Computed values

[PBEsol, at 300 K with vibrations] Ir4ScGd [F-43m, #216]: PBEsol volume at 300 K including vibrational effects = 17.17 Å³/atom
[PBEsol, at 300 K with vibrations] Co21Re2B6 [Fm-3m, #225]: PBEsol volume at 300 K including vibrational effects = 9.53 Å³/atom; vs experiment: volume = 10.02 Å³/atom (diffraction)